{"formula": "ScB3N4", "sg": "#38", "case": "Ima2 ordered phase", "xc": "DFT (r2SCAN)", "optical transition energy (median) [eV]": 6.332}
{"formula": "C2H4P4", "sg": "Cc", "case": "at 3 GPa", "xc": "r2SCAN+D3(BJ)-ATM", "reciprocal of the direction-averaged inverse hole effective mass [m₀]": 1.140}
{"formula": "intermetallic Ta4VMo", "sg": "#38", "xc": "TM", "density of electronic states g(E) within roughly 0.2 eV on either side of the Fermi level [states/eV per atom]": 1.239}
{"formula": "Hf2CN", "sg": "#12", "case": "pressurized to 4.5 GPa", "xc": "DFT (r2SCAN)", "unit cell dimension a [Å]": 10.67, "b-axis length [Å]": 3.219, "c-axis lattice parameter [Å]": 5.571, "mass per unit volume [g/cm^3]": 13.50, "mean nearest-neighbor separation [Å]": 2.260, "minimum first-shell distance around C [Å]": 2.253}
{"formula": "intermetallic Co2Pt", "sg": "#63", "case": "uniaxial ε_[100] = -3.6%, ε⊥ = 0", "xc": "DFT (PBEsol)", "net magnetic moment μ [μB per atom]": 1.26}
{"formula": "Mg2MnSe3", "sg": "Imm2", "case": "spins parallel", "xc": "TM", "largest local magnetic moment (spin contribution) [μ_B]": 4.305}
{"formula": "Al2In3As4Sb", "sg": "#160", "xc": "DFT (r2SCAN)", "ΔHf [eV per atom]": -0.39}
{"formula": "intermetallic AgPtIn3", "sg": "#10", "xc": "DFT (r2SCAN)", "ΔHf [eV per atom]": -0.28}
{"formula": "intermetallic Y3Pd2Al7", "sg": "#166", "case": "uniaxial strain ε = -1% along [0001]", "xc": "rMS-RPBEl", "volume [Å³/atom]": 19.0}
{"formula": "Cs3SO4H", "sg": "#215", "case": "uniaxial strain ε = -1% along [111]", "xc": "DFT (PBEsol)", "electron band mass [m₀]": 0.52}
{"formula": "PtHfSSe3", "sg": "#6", "xc": "r2SCAN+D3(BJ)", "volume [Å³/atom]": 22.4}
{"formula": "Mn2Pb2STe3", "sg": "#12", "case": "lattice fixed to that of Pb2Cd2STe3", "xc": "SOGGA", "largest local magnetic moment (spin contribution) [μ_B]": 4.368}
{"formula": "TaW3", "sg": "Immm", "case": "+1.5% biaxial strain in the (100) plane", "xc": "EAM (force field)", "E_strained − E_unstrained [meV atom⁻¹]": 10.23, "average of the two in-plane principal stresses (tension taken as positive) [GPa]": 6.620}
{"formula": "PdFe8Pt3", "sg": "P2/m", "xc": "DFT (r2SCAN)", "net magnetic moment μ [μB per atom]": 2.14}
{"formula": "Al2In4NAs5", "sg": "#156", "case": "-1% equibiaxial strain in (0001)", "xc": "N12", "E_strained − E_unstrained [meV atom⁻¹]": 2.135, "average of the two in-plane principal stresses (tension taken as positive) [GPa]": -1.359}
{"formula": "intermetallic YAgPb", "sg": "#194", "xc": "DFT (r2SCAN)", "ΔHf [eV per atom]": -0.47}
{"formula": "Ag2GeS3", "sg": "#9", "xc": "optB86b-vdW", "calculated E_gap [eV]": 0.31, "experiment": "Ag2GeS3 (Cmc21): band gap = 1.98 eV (optical absorption edge)"}
{"formula": "UMo6S8", "sg": "R-3", "xc": "PBEsol+SOC", "density of electronic states g(E) within roughly 0.4 eV on either side of the Fermi level [states/eV per atom]": 0.463, "largest local magnetic moment (spin contribution) [μ_B]": 1.814, "maximum on-site orbital magnetic moment (absolute value) [μ_B]": 2.956}
{"formula": "PdAgSn", "sg": "P4/nmm", "case": "on the lattice of PdNiSn", "xc": "PBEsol+SOC", "calculated E_gap [eV]": 0.00}
{"formula": "platinum selenide (Pt3Se4)", "sg": "#166", "xc": "TM", "density of electronic states g(E) within roughly 0.2 eV on either side of the Fermi level [states/eV per atom]": 0.333}
{"formula": "intermetallic FeCu8", "sg": "#139", "xc": "DFT (PBEsol)", "net magnetic moment μ [μB per atom]": 0.31}
{"formula": "Co3PtNi2", "sg": "P3m1", "xc": "SevenNet-l3i5 (machine-learned potential)", "bulk modulus [GPa]": 140}
{"formula": "Hg7S2Te5", "sg": "#160", "xc": "DFT (LDA)", "calculated E_gap [eV]": 0.00}
{"formula": "C10H6As4O4", "sg": "#69", "case": "+1.2% equibiaxial strain in (001)", "xc": "r2SCAN+D3(BJ)", "longest H bond length in the first coordination shell [Å]": 1.076}